Calculations on InHg2Y3 [#123] with HSE12s yield an atomic volume of 26.1 A^3/atom. With HSE12, we obtain for MnIr2Ga [Fm-3m] an atomic volume of 13.9 A^3/atom. With HSE12, we obtain for Sc2HfTe4 [Cmmm] an atomic volume of 27.6 A^3/atom. With PET-OMat-S (machine-learned potential), we obtain for Sc4Au3In [R-3m] (-2% biaxial strain in the (10-10) plane) an atomic volume of 20.1 A^3/atom. Calculations on ZnCd2STe2 [#44] with Stillinger-Weber (force field) yield an atomic volume of 28.8 A^3/atom. Calculations on Ni4AuPdRh2Ge4 [#107] (+0.8% biaxial strain in the (001) plane) with HSE06 hybrid DFT yield an atomic volume of 13.4 A^3/atom. With r2SCAN meta-GGA, we obtain for sodium lutetium sulfide (NaLuS2) [#166] (+3% biaxial strain in the (0001) plane) an atomic volume of 22.5 A^3/atom. Experiment gives unstrained NaLuS2 (R-3m) a volume of 21.49 Å³/atom (293 K, diffraction). With r2SCAN meta-GGA, we obtain for cubic LaFeO3 [Pm-3m] an atomic volume of 11.8 A^3/atom. When LaFeO3 (Pnma) is measured, the volume is 12.11 Å³/atom (diffraction). With optB88-vdW, we obtain for Cu2MnSiSe4 [I-42m] an atomic volume of 22.1 A^3/atom. With HSE06 hybrid DFT, we obtain for Cd3ZnTe4 [Amm2] an atomic volume of 33.7 A^3/atom. Calculations on Cd2MgSe3 [#164] with r2SCAN meta-GGA yield an atomic volume of 22.2 A^3/atom. With DFT (PBEsol), we obtain for InGa2N3 [I-4m2] (+3% uniaxial strain along [001]) an atomic volume of 12.8 A^3/atom.